First-principles data

uranium copper silicide (UCu₂Si₂) [I4/mmm] / BEEF-vdW / density of states N(E) averaged over approximately EF ± 0.4 eV: 1.087 states/eV per atom / spin polarisation near the Fermi level: 70.60 % / maximum atom-resolved spin moment: 2.237 μB [experiment: ordered moment = 2 μB (for U, neutron powder diffraction)]
Zr6RhSb2 [P31m], Pb substituting for Sb, 1 in 6 / AM05 / density of states N(E) averaged over approximately EF ± 0.4 eV: 0.893 states/eV per atom
Zr3C2O [C2/m], N substituting for O, 1 in 6 / HSE / density of states N(E) averaged over approximately EF ± 0.4 eV: 0.206 states/eV per atom
calcium lanthanum indium oxide (CaLa₂InO) [P2/m] / r²SCAN / density of states N(E) averaged over approximately EF ± 0.4 eV: 0.545 states/eV per atom
Hf₃ZrSe₄Te₄ [P3m1], Te-site P (site 2 of 4), 1 of 12 replaced / optB88-vdW / density of states N(E) averaged over approximately EF ± 0.4 eV: 0.244 states/eV per atom
platinum copper boride (Pt₉Cu₃B₅) [P6̄2m], neutral B-on-Pt antisite defect (3-fold site), supercell size: 34 atoms / r²SCAN+SOC / density of states N(E) averaged over approximately EF ± 0.4 eV: 0.322 states/eV per atom
platinum germanide (Pt₂Ge) [I4/mmm], Ge-site Sb, 1 of 8 replaced / r²SCAN / density of states N(E) averaged over approximately EF ± 0.4 eV: 0.267 states/eV per atom
tantalum niobium sulfide (Ta₃Nb₃S₈) [Pm] / LAK / density of states N(E) averaged over approximately EF ± 0.4 eV: 0.392 states/eV per atom
zirconium oxide (Zr₃O) [P6₃22], Zr-site Co, 1 of 18 replaced / HSE / density of states N(E) averaged over approximately EF ± 0.4 eV: 0.451 states/eV per atom / spin polarisation near the Fermi level: 0.78 % / M_tot per cell: 1.226 μB / maximum atom-resolved spin moment: 1.966 μB
Pd₂₀AgAu₃ intermetallic [I4/mmm] / HSE / density of states N(E) averaged over approximately EF ± 0.4 eV: 0.966 states/eV per atom
RuIrNi₂Al₄ intermetallic [R3̄m], Ir-site Cu, 1 of 4 replaced / r²SCAN / density of states N(E) averaged over approximately EF ± 0.4 eV: 0.429 states/eV per atom
Ta₆NbMo intermetallic [Cmmm], neutral interstitial C atom, supercell size: 32 atoms / rev-vdW-DF2 / density of states N(E) averaged over approximately EF ± 0.4 eV: 1.082 states/eV per atom
Co4CuAl5 [P4/mmm], Sn substituting for Al (site 1 of 3), 10% Sn / GGA-PBEsol / density of states N(E) averaged over approximately EF ± 0.4 eV: 0.496 states/eV per atom
PdZn₇ intermetallic [Fm3̄m] / AM05 / density of states N(E) averaged over approximately EF ± 0.4 eV: 0.247 states/eV per atom
Hf₂Ni₂Sn intermetallic [P4₂/mnm], (100) surface, 14.0 Å thick film / HISS / density of states N(E) averaged over approximately EF ± 0.4 eV: 0.402 states/eV per atom
tin germanide (Sn₂Ge₅) [P1̄], neutral Ge-on-Sn antisite defect (next to 3 Ge and 1 Sn), supercell size: 28 atoms / HSE / density of states N(E) averaged over approximately EF ± 0.4 eV: 0.034 states/eV per atom